DFT results

| Crystal | Space group | Case | Method | Remark | Result | measured |
|---|---|---|---|---|---|---|
| SnHfO4 | Cmmm | - | MACE-MPA-0 (machine-learned potential) | without LO-TO splitting | ω_max(Γ) 732 cm-1 | - |
| SiO2 | Ama2 | +1% biaxial strain in the (100) plane | DFT-PBEsol | without LO-TO splitting | ω_max(Γ) 1194 cm-1 | unstrained SiO2 (P42/mnm): highest zone-centre phonon 966.2 cm⁻¹ (Raman) |
| YSc | P-6m2 | +2.4% biaxial strain in (0001), no Poisson relaxation | DFT-PBE | - | calculated energy gap 0.0 eV | - |
| TaGe | P63/mmc | - | DFT (r2SCAN) | - | volume per atom 22 Å³ per atom | - |
| In7P6As | Cm | - | GFN1-xTB (tight binding) | without LO-TO splitting | ω_max(Γ) 345 cm-1 | - |
| Ru7Rh3 | P-6m2 | [1-100], [0001] shear strain component = +3% | DFT-PBEsol | - | average nearest-neighbor distance 2.601 Å; shortest Ru–neighbor distance in the first coordination shell 2.582 Å; distance from ruthenium to the furthest atom in its first coordination sphere 2.693 Å | - |
| MgI2 | - | sheet | DFT-PBE | - | ionization potential (IP) 6.3 eV | - |
| LaAlSi | I41md | biaxially strained by -1% in the (001) plane | PET-OMat-S (machine-learned potential) | - | ΔE vs. the undeformed cell 1.993 meV atom⁻¹; direction-averaged in-plane stress σ_ip (positive for tension) -1.409 GPa | - |
| CuScSe2 | I41/amd | - | PET-MAD-S 1.6 (machine-learned potential) | - | volume per atom 20 Å³ per atom | - |
| Na3Ag2 | P4/mmm | P = 2 GPa | DFT-PBEsol | - | length of lattice vector a 3.627 Å; cell length c 16.62 Å; mass density 4.323 g/cm³; average nearest-neighbor distance 3.017 Å; shortest Ag–neighbor distance in the first coordination shell 2.946 Å; distance from silver to the furthest atom in its first coordination sphere 3.041 Å | - |
| TaNO | C2/m | +1.6% biaxial strain in the (001) plane | PET-OMAD-S (machine-learned potential) | - | volume per atom 14 Å³ per atom | unstrained TaNO (C2/m): volume 13.51 Å³/atom (diffraction) |
| hexagonal Pd2Ge | P-62m | +1.5% biaxial strain in the (0001) plane | DFT-PBE | - | DOS near E_F (about ±0.2 eV) 0.236 states/eV per atom; ΔE vs. the undeformed cell 1.452 meV atom⁻¹; direction-averaged in-plane stress σ_ip (positive for tension) 0.828 GPa | - |
| ilmenite-type MnNiO3 | R-3 | +1.6% biaxial strain in the (0001) plane, other dimensions held | PET-OMat-S (machine-learned potential) | - | ΔE vs. the undeformed cell 6.428 meV atom⁻¹; direction-averaged in-plane stress σ_ip (positive for tension) 6.266 GPa | - |
| CdZn3S3Se | R3m | uniaxial strain ε = -0.5% along [0001] | DFT-PBEsol | without LO-TO splitting | ω_max(Γ) 308 cm-1 | - |
| B2 AuCd | - | biaxially strained by +0.8% in the (001) plane | PET-MAD-S 1.6 (machine-learned potential) | - | min. optical phonon freq. at Γ (imag. as negative) 109.7 cm-1 | - |
| GeSi7 | Amm2 | biaxially strained by -1% in the (100) plane | optB86b-vdW | doubtful | conduction-band effective mass 0.27 m_e | - |
| Sc3InN4 | Cmmm | uniaxial strain ε = -1% along [001] | HSEsol | - | calculated minimum vertical band gap 1.788 eV | - |
| Ga3AlBi4 | R3m | - | DFT-PBEsol | - | DOS near E_F (about ±0.2 eV) 0.077 states/eV per atom | - |
| Pb4SSeTe2 | P2/m | - | DFT-PBE | - | calculated energy gap 0.6 eV | - |
| Mn | Im-3m | - | WC | not the ground state | DOS near E_F (about ±0.2 eV) 2.050 states/eV per atom; Fermi velocity averaged over the Fermi surface 2.666 10⁵ m/s; spin polarization P close to the Fermi level 48.09 %; maximum atom-resolved spin moment 0.779 Bohr magnetons | Mn (α, I-43m): ordered moment 0.48 μB (for Mn, site III2, noncollinear antiferromagnetic state, Freeman-Watson form factor, neutron diffraction) |
| Zn2SnGeO6 | R3 | uniaxial strain ε = +1.5% along [0001] | HSE06@PBE | - | calculated energy gap 3.1 eV | - |
| Al3P2As | P3m1 | biaxially strained by -3.6% in the (0001) plane | DFT-PBEsol | - | ΔE vs. the undeformed cell 32.45 meV atom⁻¹; direction-averaged in-plane stress σ_ip (positive for tension) -7.028 GPa | - |
| SrCaSn2O6 | Fm-3m | P = 7.5 GPa | DFT (r2SCAN) | - | volume per atom 13 Å³ per atom | - |
| Sn2S3Se | - | sheet, under an in-plane biaxial strain of +2% | DFT-PBEsol | - | ΔE vs. the undeformed cell 8.064 meV atom⁻¹; mean in-plane 2D stress (positive = tensile) 1.614 N/m | - |
| A15 Nb3Pt | Pm-3n | +2% uniaxial strain along [110], other dimensions held | PET-OMat-S (machine-learned potential) | - | ΔE vs. the undeformed cell 6.508 meV atom⁻¹; uniaxial stress (tension positive) 5.786 GPa | - |
| Rb2PtS2 | Immm | - | DFT-PBE | - | length of lattice vector a 3.686 Å; b-axis lattice constant 7.372 Å; cell length c 10.02 Å; mass density 5.247 g/cm³; average nearest-neighbor distance 2.808 Å; shortest Rb–neighbor distance in the first coordination shell 3.433 Å | a = 3.64, b = 7.33, c = 9.87 Å (diffraction, on the paper's own axes) |
| Y3TiO6 | P-62m | biaxially strained by +2% in the (0001) plane | WC | - | magnetic moment 0.1 Bohr magnetons per atom | - |
| ScNaInHg | P4/nmm | - | PW91 | - | calculated energy gap 0.0 eV | - |
| Ba2C | R-3m | - | r²SCAN+D3(BJ) | - | mass density 4.435 g/cm³; average nearest-neighbor distance 2.819 Å; length of lattice vector a 4.123 Å; cell length c 21.87 Å; average distance from the C site to its 6 nearest neighbors 2.819 Å | - |
| Ga3P2As | P3m1 | P = 2 GPa | HSE06@PBE | - | calculated minimum vertical band gap 2.237 eV | - |
| Hf3Nb5N8 | Fmm2 | +3% biaxial strain in (001), no Poisson relaxation | MACE-MPA-0 (machine-learned potential) | - | ΔE vs. the undeformed cell 42.58 meV atom⁻¹; direction-averaged in-plane stress σ_ip (positive for tension) 18.89 GPa | - |
| WTe2 | - | sheet | DFT-PBEsol | - | length of lattice vector a 3.496 Å; average nearest-neighbor distance 2.713 Å; vertical distance between the top and bottom atoms 3.626 Å; shortest W–neighbor distance in the first coordination shell 2.713 Å; distance from tungsten to the furthest atom in its first coordination sphere 2.713 Å | - |